Simulation summary

When palmierite-type Sr3V2O8 ((0001) in-plane biaxial strain of +3%) is calculated with r2SCAN-L (remark: doubtful), the hole conductivity effective mass (directional harmonic mean) is 2.479 m_0. We ran PET-OMAD-S (machine-learned potential) on YAu4Mg2 [I4/mmm] and found that its Voigt–Reuss–Hill shear modulus is 31.64 GPa, its E_Hill is 85.74 GPa, its elastic stiffness coefficient c11 is 159.9 GPa, its elastic stiffness coefficient c12 is 91.98 GPa, its elastic stiffness coefficient c13 is 56.56 GPa and its elastic stiffness coefficient c33 is 160.1 GPa. When Ba7Sb3N2 [No. 139] (pressurized to 1.5 GPa) is calculated with SG4, the density of states within about 0.4 eV of the Fermi energy is 0.487 states/eV per atom. We ran BLYP on Ti5Co4Pt [No. 123] and found that its density of states within about 0.2 eV of the Fermi energy is 1.203 states/eV per atom, its spin polarization P close to the Fermi level is 16.82 % and its max. atomic spin moment ms is 0.689 μB. When 6H-ZnS (-1.5% axial strain in the [11-20] direction) is calculated with DFT-HSE06, the hole conductivity effective mass (directional harmonic mean) is 0.493 m_0. In the lab, unstrained ZnS (phase not stated) shows a hole mass of 0.58 m_e (300 K, zincblende and wurtzite not distinguished). When Ca2YSbO6 [No. 225] is calculated with DFT-PBEsol, the min. optical phonon freq. at Γ (imag. as negative) is -228.9 1/cm, the ⟨ε∞⟩ is 4.030, the absorption edge at α = 10 μm⁻¹ is 4.893 eV, the reflectance (589 nm) is 12.51 %, the RI at 589 nm is 2.094 and the extinction coefficient at 589 nm is 0.000. We ran DFT (LDA) on LiTiPb2O6 [No. 146] and found that its density of states within about 0.2 eV of the Fermi energy is 0.288 states/eV per atom. We ran DFT-r2SCAN on PtGe [No. 194] and found that its volume per atom is 17.1 Å^3/atom. In the lab, PtGe (Pnma) shows a volume of 16.14 Å³/atom (diffraction). When Ni2Ru [P2/m] is calculated with DFT-PBEsol, the volume per atom is 11.4 Å^3/atom. When Ce2MnIr4As3 [No. 115] is calculated with DFT-PBEsol (remark: not the ground state; without LO-TO splitting), the ω_max(Γ) is 308 1/cm. When ZrPdGe4 [No. 10] is calculated with OFR2, the density of states within about 0.2 eV of the Fermi energy is 0.452 states/eV per atom. We ran optPBE-vdW on α-HgS (pressurized to 1 GPa) and found that its calculated bandgap energy is 1.24 eV. Experiment gives HgS (α (cinnabar, hexagonal), P3121) at ambient pressure a band gap of 2.0 eV. When Al2SiO5 [No. 58] (pressurized to 4 GPa) is calculated with DFT-r2SCAN, the hole conductivity effective mass (directional harmonic mean) is 3.209 m_0 and the median energy of optical transitions is 14.21 eV. We ran evGW0@r2SCAN on InZnI3 [C2/m] and found that its calculated bandgap energy is 4.30 eV. When NaBr [P63/mmc] (at 3 GPa) is calculated with DFT-HSE06, the calculated Eg^dir is 5.312 eV. As measured, NaBr (rock-salt, Fm-3m) at ambient pressure has a band gap of 7.5 eV (approximate). We ran DFT-HSE06 on Ti3Sn [Cmcm] and found that its density of states within about 0.2 eV of the Fermi energy is 0.613 states/eV per atom. When In2Al5P3Bi4 [No. 160] is calculated with DFT-PBEsol, the volume per atom is 28.1 Å^3/atom. When Ba2HfSe4 [P21/m] is calculated with DFT-PBEsol, the hole conductivity effective mass (directional harmonic mean) is 1.145 m_0. When Ti3Ag2 [No. 139] is calculated with DFT-PBEsol, the min. optical phonon freq. at Γ (imag. as negative) is 124.9 1/cm. We ran DFT (LDA) on BaAsTe2F [No. 12] (lattice fixed to that of BaSbTe2F) (remark: doubtful: the gap is so narrow that the bands may be crossed or inverted) and found that its calculated bandgap energy is 0.14 eV. When MgNi2O3 [C2/c] is calculated with MACE-MPA-0 (machine-learned potential) (remark: not the ground state), the volume per atom is 9.6 Å^3/atom. When AlNi7 [No. 10] is calculated with SevenNet-0 (machine-learned potential), the volume per atom is 11.0 Å^3/atom. When Ca2BO3F [No. 167] is calculated with B3LYP, the elastic stiffness coefficient c33 is 73.97 GPa, the elastic stiffness coefficient c44 is 2.95 GPa and the Poisson's ratio (Voigt–Reuss–Hill average) is 0.417. We ran SCAN on δ-TaN [No. 225] and found that its calculated bandgap energy is 0.00 eV. Experiment gives it a band gap of 0 eV (NaCl type, a metal, no gap).